monoclinic In₂Ge₂O₇ by hybrid DFT (HSE06) → calculated minimum direct band gap 3.86 eV [expt.: band gap = 4.43 eV]
Mg3BiN in Pm-3m by hybrid DFT (HSE06) → calculated minimum direct band gap 1.49 eV, calculated SOC-corrected band gap 0.81 eV
Sb2Te3 in Pnma by HSE06+D3 → calculated minimum direct band gap 0.91 eV, calculated SOC-corrected band gap 0.53 eV, calculated density 6.81 g cm⁻³, formation energy ΔEcp relative to the most competing phases 34 meV per atom [expt.: Sb2Te3 (R-3m): density = 6.52 g/cm³; Sb2Te3 (phase not stated): band gap = 0.3 eV (thermal gap, slowly crystallized samples; zero gap also reported)]
ordered Rb₀.₂₅K₀.₇₅CuTe in P3̄m1, #164 by DFT (r2SCAN) → calculated minimum direct band gap 1.04 eV, calculated SOC-corrected band gap 0.92 eV
CuBO₂ in I4̄2d, #122 by hybrid DFT (HSE06) → calculated minimum direct band gap 3.10 eV
TiInCuS₄ in Imma, #74 by hybrid DFT (HSE06) → calculated minimum direct band gap 0.58 eV, calculated SOC-corrected band gap 0.58 eV
Al₃CuP₂Se₂ in P4̄m2, #115 by hybrid DFT (HSE06) → calculated minimum direct band gap 1.90 eV, calculated SOC-corrected band gap 1.86 eV
SrMgGe in Pnma by hybrid DFT (HSE06) → calculated minimum direct band gap 0.41 eV, calculated SOC-corrected band gap 0.35 eV
Ta₂Zn₄O₉ in P3̄c1, #165 by hybrid DFT (HSE06) → calculated minimum direct band gap 4.88 eV, calculated SOC-corrected band gap 4.77 eV
NiCs₂Te₃ in P2₁/m, #11 by hybrid DFT (HSE06) → calculated minimum direct band gap 1.47 eV, calculated SOC-corrected band gap 1.36 eV
lambda-Ta2O5 in Pbam by DFT (r2SCAN) → calculated minimum direct band gap 2.68 eV [expt.: Ta2O5 (Amm2): band gap = 4.0 eV (powder, diffuse reflectance)]
SmBr₃ in Cmcm, #63 by hybrid DFT (HSE06) (remark: 4f levels left out) → calculated minimum direct band gap 3.90 eV, calculated SOC-corrected band gap 3.57 eV
corundum-type Ta₂Mg₄O₉ in P3̄c1, #165 by r²SCANh → calculated minimum direct band gap 5.77 eV, calculated density 6.25 g cm⁻³, formation energy ΔEcp relative to the most competing phases -24 meV per atom
GaBO₃ in P6₃22, #182 by hybrid DFT (HSE06) → calculated minimum direct band gap 5.80 eV, calculated SOC-corrected band gap 5.11 eV, calculated density 4.89 g cm⁻³, formation energy ΔEcp relative to the most competing phases 83 meV per atom
Tm₂GeO₅ in P2₁/c, #14 by hybrid DFT (HSE06) (remark: 4f levels left out) → calculated minimum direct band gap 5.66 eV
SnGa₂CdN₄ in I4̄, #82 by DFT (r2SCAN) → calculated minimum direct band gap 0.67 eV
GeSi₈ in F4̄3m, #216 by hybrid DFT (HSE06) → calculated minimum direct band gap 1.22 eV, calculated SOC-corrected band gap 1.08 eV, calculated density 2.69 g cm⁻³, formation energy ΔEcp relative to the most competing phases 5 meV per atom
InBeSiN₃ in Cc, #9 by hybrid DFT (HSE06) → calculated minimum direct band gap 4.07 eV, calculated SOC-corrected band gap 3.76 eV
OsCd₂O₆ in P4₂/mnm, #136 by hybrid DFT (HSE06) → calculated minimum direct band gap 1.44 eV
Re₄Ag₁₂O₁₆Te₃Se in R3, #146 by hybrid DFT (HSE06) → calculated minimum direct band gap 2.11 eV, calculated SOC-corrected band gap 1.91 eV
V2O5 in P41 by r²SCAN+U → calculated minimum direct band gap 2.23 eV [expt.: V2O5 (Pmmn): smallest direct gap = 2.3 eV (powder, diffuse reflectance)]
SnAlAgSe₄ in Imma, #74 by hybrid DFT (HSE06) → calculated minimum direct band gap 0.79 eV, calculated density 5.62 g cm⁻³, formation energy ΔEcp relative to the most competing phases 35 meV per atom
CuYBaTe₃ in Cmcm, #63 by hybrid DFT (HSE06) → calculated minimum direct band gap 1.50 eV, calculated SOC-corrected band gap 0.90 eV
Zn3Ga2Al4Se12 in C2 by hybrid DFT (HSE06) → calculated minimum direct band gap 2.79 eV, calculated SOC-corrected band gap 2.70 eV